First-principles data

cubic TiAl3 by HSE06 => B0 115 GPa; vs expt.: TiAl3 (tI8, I4/mmm): bulk modulus 105.6 GPa (polycrystal, average of single-crystal constants)
C9H6AuClN3PS3 in P-1, triclinic by r²SCAN+D3(BJ) => V/N 13.9 Å³/atom; vs expt.: volume 14.09 Å³/atom (100 K, diffraction)
Y4Ru2NiGa in R-3m, rhombohedral by SevenNet-0 (machine-learned potential) => B0 88 GPa
SnGe2 in C2221, orthorhombic by r2SCAN => B0 51 GPa
CsKI2O6 in Pm, monoclinic by MACE-MPA-0+D3(BJ) (machine-learned potential) => formation energy from the elements -1.29 eV/atom
SnPTe3 in R-3, rhombohedral by LDA => density of states within about 0.2 eV of the Fermi energy 0.155 states/eV per atom
C12H10P2Te2 in P1, triclinic by MACE-MPA-0+D3(BJ) (machine-learned potential) (remark: doubtful: it relaxed to a cell whose proportions differ from the given one's by over 8%) => V/N 14.1 Å³/atom
AlGaSe2 in Cm by HLE17 => computed smallest valence-to-conduction band gap at the same k-point 2.150 eV
InGa3As2Sb2 in Pmm2, orthorhombic by HSE06 => computed smallest valence-to-conduction band gap at the same k-point 0.347 eV
ZnInGeAs3 in Cm by HSE06 (remark: doubtful) => computed energy band gap 0.30 eV
Ta4Mo2C3 in P3m1, trigonal by v2-sregTM => computed energy band gap 0.00 eV
MgZrPd2 in Cmmm, orthorhombic, +1.5% equibiaxial strain in (100) by r2SCAN => lattice parameter a 6.557 Å, b-axis lattice constant 13.87 Å, cell length c 3.071 Å, ρ 7.812 g/cc, average nearest-neighbour interatomic distance 2.824 Å, d_min(Zr–first shell) 2.849 Å
MoMnFeAl in F-43m, cubic by PBEsol => lattice parameter a 5.792 Å, ρ 7.990 g/cc, average nearest-neighbour interatomic distance 2.508 Å
NbCu6Al5 in Cmmm, orthorhombic by r²SCAN+rVV10+SOC => density of states within about 0.4 eV of the Fermi energy 0.359 states/eV per atom
Al2PSb in I-42d, tetragonal, -1.6% uniaxial deformation along [100] by MS1 => computed energy band gap 1.61 eV
Ti4Mn3Rh in P4/mmm, tetragonal, [110] axis strained by -4.5%, remaining dimensions unchanged by PBEsol => density of states within about 0.2 eV of the Fermi energy 0.783 states/eV per atom, E_strained − E_unstrained 27.64 meV per atom, uniaxial tensile stress (negative in compression) -15.51 GPa